{"formula": "Zr2Hf3C2N3", "sg": "Cm, no. 8", "case": "ε_biax = +1.5% in the (100) plane", "xc": "PET-OMAD-S (machine-learned potential)", "E_strain [meV per atom]": 7.650, "average in-plane stress (tensile positive) [GPa]": 6.758}
{"formula": "TaLaO4", "sg": "P2/c, no. 13", "xc": "GW (G0W0 from PBE)", "calculated electronic band gap [eV]": 5.71}
{"formula": "V3WSe7Te", "sg": "P3m1, no. 156", "xc": "r2SCAN+rVV10", "net magnetic moment μ [μB per atom]": 0.24}
{"formula": "ordered Sc0.75Ga0.25N", "sg": "Fmmm, no. 69", "xc": "DFT-PBEsol", "ρ [g/cm3]": 5.014, "avg. NN distance rNN [Å]": 2.182, "unit cell dimension a [Å]": 6.226, "b-axis lattice constant [Å]": 8.876, "c lattice constant [Å]": 12.49}
{"formula": "8H-SiC", "case": "ε_biax = +3% in the (0001) plane", "xc": "Tersoff (force field)", "mean atomic volume [A^3/atom]": 10.9, "measured": "unstrained SiC (8-layer polytype, P63mc): volume 10.34 Å³/atom (diffraction)"}
{"formula": "ScYN2", "sg": "P4/mmm, no. 123", "xc": "DFT (LDA)", "mean atomic volume [A^3/atom]": 12.6}
{"formula": "GaTlSSe", "case": "two-dimensional (2D) nanosheet", "xc": "DFT (LDA)", "avg. NN distance rNN [Å]": 2.492, "thickness between the outermost atoms [Å]": 5.030, "unit cell dimension a [Å]": 3.764, "mean bond length between the Tl site and its 4 nearest neighbours [Å]": 2.611}
{"formula": "CoNi2Si6", "sg": "Immm", "case": "-0.75% biaxial strain in the (001) plane", "xc": "GFN1-xTB (tight binding)", "mean atomic volume [A^3/atom]": 14.3}